PET-OMat-S (machine-learned potential) run on spinel cadmium aluminum sulfide finished: volume = 20 Å³ per atom [experimental value: CdAl2S4 (I-4): volume 22.82 Å³/atom (diffraction)]
r2SCAN+D3(BJ)-ATM run on ordered Na₀.₇₅Li₀.₂₅H in Pm3̄m finished: volume = 12 Å³ per atom
RPBE run on diamond cubic Si in Fd-3m, (111) surface, 18.9 Å film, hydrogen-capped finished: surface energy relative to the bulk and H2 molecules = 0.029 J/m²
GGA-PBEsol run on B6P4SbAs in C222 finished: Vickers hardness (empirical estimate) = 20.66 GPa, longitudinal speed of sound in a polycrystal = 8.954 km/s, transverse speed of sound in a polycrystal = 5.738 km/s, elastic Debye temperature = 801.5 K
PET-OMat-S (machine-learned potential) run on C₃Mo₂W in P6̄m2, V_{C}× defect (next to 6 Mo), 24-atom supercell, referenced to the pure elements finished: formation energy = 2.4 eV
DFT-LDA run on zirconium(IV) sulfide (ZrS₂), V_{S}× defect in a sheet, cell size N_atoms = 36 finished: net spin moment of the cell = 0.085 μB, largest spin moment on one atom = 0.004 μB
GGA-PBE run on WC-type NbN in P-6m2, (11-20) surface, 5.9 Å film finished: work function = 4.0 eV [experimental value: NbN (phase not stated): work function 3.92 eV]
PBE+D3(BJ) run on hexagonal gallium monosulfide, two-dimensional structure, 3L finished: electron affinity = 3.9 eV